{"formula": "a-InZnO (In:Zn = 5:1)", "case": "In atom (with a share of the trapped electrons; neighbours O at 2.04, 2.09 and 2.11 Å; nearest metal In at 2.88 Å; 1.65 Å from the defect) at an O vacancy (charge 0; the missing O was bonded to 3 In; nearest metals In at 1.6 Å, In at 1.7 Å, In at 2.0 Å and In at 3.8 Å)", "xc": "HSE06 on r2SCAN geometries", "remark": "such values missed their lab check, which had only other elements; a learned potential made the glass", "nuclear quadrupole interaction constant C_Q(¹¹⁵In) [MHz]": -154, "asymmetry η_Q of the quadrupole coupling tensor": 0.20}
{"formula": "an extra W atom in hydrogenated amorphous silicon carbonitride (SiCN:H) with 39% H", "case": "charge +2, mean over cells' lowest sites", "xc": "r2SCAN meta-GGA", "remark": "the glass is a bond-switching model", "net atomic charge of W from Bader analysis [e]": 1.46, "N↑ − N↓ [μB]": 0.5}
{"formula": "clean Mo(110) surface", "case": "intact adsorbed ZnMe2, adsorbed at a surface density of 0.89 × 10¹⁴ per cm²", "xc": "r2SCAN on r2SCAN+rVV10 geometries", "remark": "at best metastable, as a reacted form is lower", "electron work function (EWF) with adsorbate [eV]": 4.25}
{"formula": "a shorted capacitor of polar (Pca21) Hf0.5Zr0.5O2 (111) between Pt(111) electrodes", "case": "6 cation planes thick, ordered alloy, fcc Pt strained to fit the film, abrupt single-domain model, polarization counted from cubic fluorite, with 1 O added for each outermost cation at its top interface, at the top electrode", "xc": "PBEsol with a finer k-mesh on r2SCAN+rVV10 geometries", "remark": "the same calculation in r2SCAN+rVV10 missed its lab check; an electrode reconstructed; includes any change in the interface's bonding", "ΔΦ_B for electrons (P away from electrode − P toward electrode) [eV]": -0.26}
{"formula": "monoclinic Ga2O3", "case": "substitutional Rh impurity at the Ga site, charge +1, spin 1/2, on the Ga site with 6 O at a mean 2.00 Å, about Cs symmetry, nucleus: Ga with 6 O at 1.92 to 2.13 Å, 3.12 Å from the atom with the most spin, mean of 2 alike", "xc": "r2SCAN on HSE06 geometries", "C_Q(⁶⁹Ga) [MHz]": 10.4, "spin density integrated over the atom's Voronoi cell [electrons]": 0.001}
{"formula": "shorted thin-film capacitor of wurtzite-structured Zn0.67Mg0.33O(0001) with C-terminated TaC(111) as top and bottom electrodes", "case": "thickness 8 cation layers, zigzag-chain ordering of the minority cation, B1-TaC strained to the film's in-plane lattice, single domain, abrupt interfaces, P pointing from the first layer to the last", "xc": "r2SCAN+rVV10", "remark": "not checked against measurements", "DOS at the Fermi level in cation layer 7 [per eV per cation]": 0.00039, "DOS at the Fermi level in cation layer 8 [per eV per cation]": 0.011}
{"formula": "Si", "sg": "Fd-3m, #227", "case": "Si interstitial at the 90° Shockley partial dislocation, Burgers vector 1/6⟨112⟩, line along ⟨110⟩, glide plane (111), core structure: glide set, with the single-period reconstruction, one defect per 15.4 Å of line", "xc": "r2SCAN meta-GGA", "remark": "this method missed its lab check; may include the metastable core's own relaxation", "segregation energy to the dislocation with E_F at VBM + 0.08 eV, sign chosen so that positive means attraction [eV]": 1.42, "segregation energy to the dislocation with E_F at VBM + 0.59 eV, sign chosen so that positive means attraction [eV]": 2.19}
{"formula": "gaseous ZrCp(NH2)", "case": "name: amido(cyclopentadienyl)zirconium", "xc": "binary-encounter-Bethe (BEB) theory on G0W0 levels//ωB97X-D3(BJ)", "remark": "not checked against measurements", "rate coefficient for ionization by electron impact (Maxwell–Boltzmann distribution, k_BT_e = 2 eV) [m³/s]": 3e-15, "rate coefficient for ionization by electron impact (Maxwell–Boltzmann distribution, k_BT_e = 3 eV) [m³/s]": 1.3e-14, "rate coefficient for ionization by electron impact (Maxwell–Boltzmann distribution, k_BT_e = 5 eV) [m³/s]": 5.2e-14, "rate coefficient for ionization by electron impact (Maxwell–Boltzmann distribution, k_BT_e = 10 eV) [m³/s]": 2e-13}
{"formula": "hydroxylated anatase TiO2(001), with 4.7 terminal OH per nm²", "case": "band of the torsion of OH bonded to Ti (the lower in wavenumber of 2 such; 2 modes per cell), 1.3 nm² cell", "xc": "DFT (PBEsol)", "remark": "not checked against measurements; the real surface's full reconstruction is left out", "out-of-plane IR intensity per cell [km/mol]": 68}
{"formula": "a-InGaO (In:Ga = 2:1)", "case": "O atom (bonded to 2 In and 1 Ga; 3.81 Å from the defect) at an O vacancy holding one H (charge +1; as H on metal; the missing O was bonded to 2 In and 1 Ga; nearest metals In at 1.9 Å, Ga at 2.0 Å, In at 2.5 Å, In at 3.4 Å and In at 3.4 Å)", "xc": "HSE06 on r2SCAN geometries", "remark": "such values missed their lab check; a learned potential made the glass", "¹⁷O QCC (C_Q) [MHz]": 3.23}
{"formula": "a-InGaZnO (In:Ga:Zn = 2:1:3)", "case": "O atom (bonded to 2 In and 1 Zn; to 3 In and 1 Zn without the defect; 2.09 Å from the defect) at an O vacancy (charge +2; the missing O was bonded to 3 In and 1 Zn; nearest metals Zn at 2.1 Å, In at 2.2 Å, In at 2.4 Å, In at 2.6 Å and In at 3.5 Å)", "xc": "r2SCAN meta-GGA", "remark": "not checked against measurements; a learned potential made the glass; includes a lasting rearrangement of the glass; without the cell's charged background, about 0.2 eV higher per unit of positive charge; with the core hole its sign may differ", "O 1s BE shift (initial state only) vs. mean O BE of the defect-free film [eV]": 0.22, "O 1s binding energy shift without final-state effects, relative to the same atom in the absence of the defect [eV]": 0.03}
{"formula": "elementary step AlH2Cl* → AlHCl* + H* at the Al/Ru-terminated (110) surface of RuAl", "xc": "r2SCAN+rVV10//rev-vdW-DF2", "remark": "this method puts whole depositions too far uphill; the slab's lower magnetic state isn't used", "energy change of the surface reaction, each species adsorbed on its own [eV]": 0.01}
{"formula": "α-cristobalite SiO2(101) with 4.9 single silanols per nm²", "case": "band of the symmetric C-H stretch of CH3 bonded to Si (2 modes per cell) at the reacting site after the step O-H* + SiMe3(NEt2) → O-SiMe2(NEt2)* + CH4, 1.6 nm² cell", "xc": "DFT (PBEsol)", "remark": "the product may have lower forms", "average length of the stretching bonds [angstrom]": 1.104}
{"formula": "clean β-Si3N4(0001) surface", "case": "surface Si atom (bonded to 3 N, and to O of the adsorbate; 0.2 Å below the adsorbate-free surface's top heavy atom) beside intact adsorbed N2O, adsorbed at a surface density of 0.67 × 10¹⁴ per cm²", "xc": "PBEsol ΔSCF on r2SCAN+rVV10 geometries", "remark": "its lab check passed, but had no case like this; the surface is metastable, as it has a lower form", "Si 2p3/2 binding energy (referenced to the vacuum level of the adsorbate-free surface, calibrated to one measured line) [eV]": 108.04, "Si 2p3/2 BE shift from the substrate signal [eV]": 1.31}
{"formula": "GaP", "case": "complex formed by a vacancy on the Ga sublattice and a H interstitial defect, charge 0, spin 1, about C3v symmetry, nucleus: Ga with 4 P at 2.36 to 2.38 Å, 2.36 Å from the atom with the most spin, mean of 6 alike", "xc": "r2SCAN on HSE06 geometries", "remark": "rough, as it's sensitive to the k-mesh; the isotropic part lacks core polarization; in a test radical the isotropic part was over 25% off the all-electron value", "isotropic hf interaction constant a of ⁶⁹Ga [MHz]": -12.4, "⁶⁹Ga anisotropic hyperfine parameter b (A∥ = a + 2b) [MHz]": 2.83}
{"formula": "4H-SiC", "case": "substitutional Cd impurity at the C site, polytype 4H, site C(h), charge state 0, 2 unpaired e⁻", "xc": "HSE06 hybrid DFT", "remark": "its small supercell probably lowers the symmetry; from a small supercell, whose images affect the defect strongly", "smallest eigenvalue of the on-site force-constant matrix of Cd [eV/Å²]": 16.8, "on-site force constant of Cd along the intermediate principal axis [eV/Å²]": 16.8, "Cd self-force constant along the stiffest principal axis [eV/Å²]": 23.0}
{"formula": "In on Hf's site near the interface of amorphous HfO2 on amorphous InGaZn4O7", "case": "6.0 Å into the amorphous HfO2 from interface 2, at a site bonded to 6 O", "xc": "r2SCAN meta-GGA", "remark": "one site in one model; shallow levels aren't counted", "q(E_F = E_VBM), a-InGaZn4O7 [e]": 1, "equilibrium charge state at E_F = E_C in a-InGaZn4O7 [e]": -1}
{"formula": "zinc-blende SiC (3C, F-43m) with 3.12% Pb substitution on the C sublattice (1.5×10²¹ dopants/cm³)", "case": "regularly spaced neutral dopants, constrained to the pristine r2SCAN cell, no SO coupling", "xc": "LAK on r2SCAN geometries", "remark": "not checked against measurements; the valence band edge is ill-defined", "calculated mean energy of the lowest impurity band in the gap above the valence band edge [eV]": 0.77, "calculated onset of the lowest impurity band in the gap relative to E_VBM [eV]": 0.62, "calculated upper band edge of the lowest dopant band within the bandgap, referenced to the VBM [eV]": 1.30, "filling of the lowest impurity band in the gap [%]": 100, "Pb character of the lowest in-gap impurity band [%]": 33, "Pb-neighbor fraction of the lowest IB in the gap [%]": 23}
{"formula": "isolated slab with 6 metal-atom layers built from bulk P42/nmc Hf0.5Zr0.5O2 in the (110) orientation", "case": "indexing cell 3.6 × 3.6 × 5.2 Å, alternate-plane Hf/Zr order, substitution per face: 1 × (2 Cl for one O) per 26 Å²", "xc": "r2SCAN+rVV10", "remark": "not checked against measurements; the film left that phase as it relaxed, and what it became depends on the search", "mean bond length of Cl bound to 1 cation (at the face with the lower vacuum level) [Å]": 2.39, "mean Bader charge of Cl bound to 1 cation (at the face with the lower vacuum level) [e]": -0.59, "mean bond distance from Cl to its 2 nearest-neighbor cations at the surface where the vacuum level is lower [angstrom]": 2.55, "mean Bader charge on Cl atoms coordinated by 2 cations on the lower-vacuum-level face [e]": -0.67, "mean bond distance from O to its 2 nearest-neighbor cations at the surface where the vacuum level is lower [angstrom]": 1.93, "mean Bader charge on O atoms coordinated by 2 cations on the lower-vacuum-level face [e]": -1.16}
{"formula": "bixbyite Y2O3", "case": "complex formed by a substitutional Si impurity at the Y site and a H interstitial defect, charge +2, on the Y site with 6 O at 2.25 to 2.33 Å, atom: O with 1 H at 0.99 Å, 3 Y at 2.26 to 2.31 Å and 1 O at 2.58 Å, 1.0 Å from the defect", "xc": "r2SCAN meta-GGA", "net Bader charge on O in the ground state [e]": -1.43, "change in O Bader charge relative to the perfect crystal [e]": 0.04}
{"formula": "amorphous In-Ga-Zn oxide (In:Ga:Zn = 1:2:1)", "case": "Zn atom (bonded to 4 O; 2.92 Å from the defect) at an O vacancy holding one H (charge -1; as H on metal; the missing O was bonded to 1 In, 1 Ga and 1 Zn; nearest metals Ga at 1.6 Å, Zn at 1.7 Å, In at 2.5 Å, Zn at 3.2 Å and Ga at 3.2 Å)", "xc": "r2SCAN meta-GGA", "remark": "such values missed their lab check; a learned potential made the glass; metals trap two of the electrons, and in HSE06 such forms are almost never as stable as charge +1", "C_Q(⁶⁷Zn) [MHz]": -22.5, "asymmetry η_Q of the quadrupole coupling tensor": 0.66}
{"formula": "InP", "case": "Ni interstitial defect, q = +1, 1 unpaired spin", "xc": "HSE06 hybrid DFT", "remark": "its small supercell probably lowers the symmetry; from a small supercell, whose images affect the defect strongly", "smallest eigenvalue of the on-site force-constant matrix of Ni [eV/Å²]": 1.3, "on-site force constant of Ni along the intermediate principal axis [eV/Å²]": 5.0, "Ni self-force constant along the stiffest principal axis [eV/Å²]": 6.8}
{"formula": "amorphous In-Ga-Zn oxide (In:Ga:Zn = 1:3:6)", "case": "Ga atom (bonded to 4 O; 2.59 Å from the defect) at interstitial H (charge +1; as a hydroxyl; nearest metals Zn at 2.4 Å, Zn at 2.4 Å, Zn at 2.5 Å, Ga at 2.6 Å and Zn at 2.6 Å)", "xc": "LAK on r2SCAN geometries", "remark": "such values missed their lab check; a learned potential made the glass; the sign means little, as η is near 1", "⁷¹Ga quadrupole coupling constant (C_Q) [MHz]": 10.7}
{"formula": "HfO2 (monoclinic, (010) orientation) between TiN(001) electrode layers", "case": "O on N's site (4.2 Å into the electrode from the electrode's outer plane; nearest its centre are O at 0.0 Å, Ti at 2.2 Å and Ti at 2.2 Å) in a stack", "xc": "PBEsol on r2SCAN geometries", "remark": "atoms' shifts narrowly missed their lab check; one small model of the interface; the stack has a lower, rebuilt form", "defect-induced Ti 2p XPS binding energy shift in the initial-state approximation, averaged over 6 atoms located 2.2 Å from the center of the defect [eV]": 0.01, "defect-induced N 1s XPS binding energy shift in the initial-state approximation, averaged over 2 atoms located 2.9 Å from the center of the defect [eV]": 0.01, "defect-induced N 1s XPS binding energy shift in the initial-state approximation, averaged over 8 atoms located 3.0 Å from the center of the defect [eV]": 0.05}
{"formula": "atomic Br adsorbed on Al-terminated Al3Ta(110) precovered with 2.9 I per nm²", "case": "1.4 nm² cell", "xc": "r2SCAN+rVV10//rev-vdW-DF2", "remark": "the same calculation in rev-vdW-DF2 missed its lab check on clean surfaces", "surface binding energy of the adsorbate, E_b (negative if bound) [eV]": -3.22, "ΔΔE_ads vs. clean surface (positive = weaker binding) [eV]": 0.24}
{"formula": "ZnSe", "sg": "F-43m, #216", "case": "under (111)[11-2] shear, all other stress components relaxed", "xc": "DFT (PBEsol)", "true shear stress at a shear strain of 1.4% [GPa]": 0.29, "true shear stress at a shear strain of 3.5% [GPa]": 0.73, "true shear stress at a shear strain of 7% [GPa]": 1.36, "true shear stress at a shear strain of 10.5% [GPa]": 1.91, "true shear stress at a shear strain of 14% [GPa]": 2.37, "true shear stress at a shear strain of 17.5% [GPa]": 2.75}
{"formula": "clean W(110) surface", "case": "Zr atom (bonded to 4 N) of intact adsorbed Zr(NMe2)4, adsorbed at a surface density of 0.88 × 10¹⁴ per cm²", "xc": "PBEsol ΔSCF on r2SCAN+rVV10 geometries", "remark": "its lab check passed, but had no case like this; its calibration, in a metal, may not carry over; at best metastable, as a reacted form is lower; less sure for a transition metal in a compound", "Zr 3d5/2 BE (vs. E_F, one-point calibration to experiment) [eV]": 179.59}
{"formula": "monoclinic CoGe", "sg": "C2/m, #12", "measured": "a = 11.65, b = 3.807, c = 4.945 Å (on the paper's own axes)", "xc": "RPBE", "unit-cell edge length a [angstrom]": 11.8222, "unit-cell edge length b [angstrom]": 3.7894, "c [angstrom]": 4.9626}
{"formula": "vapor-phase SiHCl insertion into a bond of AlF3 producing Al(SiHClF)F2", "xc": "transition-state theory with Eckart tunneling on PBE0-D3(BJ)//ωB97X-D3(BJ)", "remark": "the same calculation in ωB97M-V missed its lab check on rates; in ωB97M-V at 300 °C it's limited by collisions, so only an upper bound; overstated, as the saddle lies below the reactants; may be far slower at low pressure", "log₁₀ of the rate coefficient in cm³ molecule⁻¹ s⁻¹ at 100 °C in the high-pressure limit": -9.4, "log₁₀ of the rate coefficient in cm³ molecule⁻¹ s⁻¹ at 200 °C in the high-pressure limit": -9.4, "log₁₀ of the rate coefficient in cm³ molecule⁻¹ s⁻¹ at 300 °C in the high-pressure limit": -9.3, "log₁₀ of the rate coefficient in cm³ molecule⁻¹ s⁻¹ at 400 °C in the high-pressure limit": -9.3}
{"formula": "a-InZnO (In:Zn = 1:1)", "case": "O atom (bonded to 3 In and 2 Zn at 2.06 to 2.31 Å), pristine structure from quench run 6", "xc": "r2SCAN meta-GGA", "remark": "such values missed their lab check; a learned potential made the glass", "¹⁷O QCC (C_Q) [MHz]": -0.57, "asymmetry η_Q of the quadrupole coupling tensor": 0.78}
{"formula": "rhombohedral Sb2Te3", "sg": "R-3m", "case": "Ga on Sb's site", "xc": "HSE06 hybrid DFT", "remark": "an unsure finite-size correction; spin-orbit coupling matters here, and is left out; a charge may not be stable; this method missed its lab check", "acceptor ionization energy (0/-1) [eV]": 0.16, "(-1/-2) double acceptor level above the valence band [eV]": 0.17}
{"formula": "gas-phase ligand-exchange reaction IrH2F4 + AlH3 → IrH3F3 + AlH2F", "xc": "ωB97M-V//ωB97X-D3(BJ)", "remark": "not checked against measurements; a species has a lower, rearranged form; strong spin-orbit coupling is left out; a species is a high-lying quartet, not what would really form", "enthalpy change of the reaction at 298 K [kJ/mol]": -118.1, "free enthalpy of reaction Δ_rG at 100 °C and 1 bar [kJ/mol]": -126.3, "free enthalpy of reaction Δ_rG at 200 °C and 1 bar [kJ/mol]": -128.3, "free enthalpy of reaction Δ_rG at 300 °C and 1 bar [kJ/mol]": -130.1, "free enthalpy of reaction Δ_rG at 400 °C and 1 bar [kJ/mol]": -131.9}